Calculated properties

SevenNet-l3i5+D3(BJ) (machine-learned potential) gives Bi4Te4SO (space group #10) a volume per atom of 28.4 Å³ per atom.
DFT (PBEsol) gives Li5SbO5 (space group #12) a volume per atom of 9.7 Å³ per atom. Experimentally, it has a volume of 9.64 Å³/atom (diffraction).
r2SCAN meta-GGA predicts that Ag3Cu2Al3 (space group #156) has a volume per atom of 15.3 Å³ per atom.
r2SCAN+D3(BJ) gives Ga2TeS4 (space group #12) a volume per atom of 23.3 Å³ per atom.
MACE-MPA-0 (machine-learned potential) gives VNi5As (space group #123) a volume per atom of 12.4 Å³ per atom.
DFT (PBEsol) gives LaRu2Ge2 (space group #139) a volume per atom of 18.3 Å³ per atom.
r2SCAN meta-GGA gives Ru3Ag2Cu2 (space group #2) a volume per atom of 14.2 Å³ per atom.
r2SCAN meta-GGA gives Nb3B4 (space group Immm) a volume per atom of 10.5 Å³ per atom. In the lab, it shows a volume of 10.97 Å³/atom (diffraction).
HSE06+D3 predicts that Ba3PbO4 (space group #99) has a volume per atom of 19.9 Å³ per atom.
r2SCAN meta-GGA predicts that V4W5 (space group #12) has a volume per atom of 14.7 Å³ per atom.
DFT (PBEsol) gives AgCuAl2Se4 (space group #121) a volume per atom of 22.6 Å³ per atom.
SevenNet-0 (machine-learned potential) gives BaIrPtO6 (space group P312) a volume per atom of 15.7 Å³ per atom.
r2SCAN meta-GGA gives YSc2Pd4Zn (space group R-3m) a volume per atom of 18.0 Å³ per atom.
DFT (PBEsol) predicts that MnGaGe (space group #139) has a volume per atom of 14.4 Å³ per atom.
MACE-MPA-0 (machine-learned potential) gives Sc3C (space group #166) a volume per atom of 19.9 Å³ per atom.
r2SCAN meta-GGA gives MnPt2Sn4 (space group #166) a volume per atom of 21.6 Å³ per atom.
DFT (PBEsol) gives NbIrCo (space group Cmcm) a volume per atom of 13.6 Å³ per atom.
r2SCAN meta-GGA predicts that NbTi2SiC4 (space group Pm) (remark: doubtful: a reported test of magnetic order or of stability may not show what is said of it) has a volume per atom of 11.7 Å³ per atom.
PET-OMat-S (machine-learned potential) predicts that Zn3CdSi4As8 (space group C2) has a volume per atom of 22.9 Å³ per atom.
DFT (PBEsol) predicts that Ga6P5Sb (space group #8) has a volume per atom of 21.4 Å³ per atom.
DFT (PBEsol) gives InCu3Au4Sn4 (space group #12) a volume per atom of 19.0 Å³ per atom.
optPBE-vdW predicts that SrCa2Nb3O9 (space group #164) has a volume per atom of 13.2 Å³ per atom.
HSE06 hybrid DFT gives CeY3Rh4P4 (space group #5) a volume per atom of 18.3 Å³ per atom.
MACE-MPA-0 (machine-learned potential) gives Mo6Co (space group #139) a volume per atom of 15.0 Å³ per atom.